Relaxed structures from a DFT study of Si on Te's site in As2Te3 (C2/m)

They can include metastable forms and reference structures, such as a clean host or a free molecule. Learned potentials proposed many of the starting structures, and made any amorphous part.

A periodic cell (As20SiTe29, charge -2), relaxed in r2SCAN+rVV10:
50
Lattice="-0.8559 0 9.9521 7.3066 -10.0542 0.0239 7.3066 10.0542 0.0239" pbc="T T T"
Te 5.306 -6.086 0.322
Te 5.456 -1.987 0.375
Te 5.43 1.911 0.41
Te 12.665 -0.018 0.465
Te 5.292 6.045 0.516
As 10.005 4.102 1.231
As 9.999 -4.051 1.36
As 10.172 -0.044 1.507
As 3.048 -1.907 1.64
As 3.05 1.833 1.782
Te 7.274 -4.083 2.553
Te 7.349 0.009 2.665
Te 7.371 4.007 2.683
Te 7.546 -8.163 2.835
Te 7.514 8.072 2.969
Te 3.627 -4.156 3.333
Si 3.462 -0.11 3.331
Te 10.89 1.963 3.372
Te 10.736 -2.059 3.473
Te 3.55 4.04 3.49
As 8.293 -6.029 4.149
As 8.218 -2.089 4.119
As 8.416 2.035 4.16
As 8.457 5.961 4.241
As 1.395 -0.152 4.572
As 4.936 -1.294 4.877
As 5.449 -6.028 5.84
As 5.377 2.323 5.822
As 12.765 -0.034 5.863
As 5.558 6.014 5.997
Te 2.811 -1.972 6.315
Te 10.217 3.953 6.541
Te 10.335 -4.052 6.597
Te 10.238 -0.081 6.569
Te 2.824 2.1 6.585
Te 6.233 0.078 6.819
Te 6.284 -3.997 7.22
Te 6.361 -8.102 7.356
Te 6.44 8.081 7.456
Te 6.549 4.071 7.567
As 3.46 0.115 8.419
As 10.791 1.959 8.461
As 3.808 -4.036 8.63
As 10.9 -2.008 8.633
As 3.584 4.036 8.786
Te 8.276 1.871 9.483
Te 8.359 -6.083 9.641
Te 8.343 -2.023 9.556
Te 8.32 6.062 9.577
Te 1.1 0.006 9.694
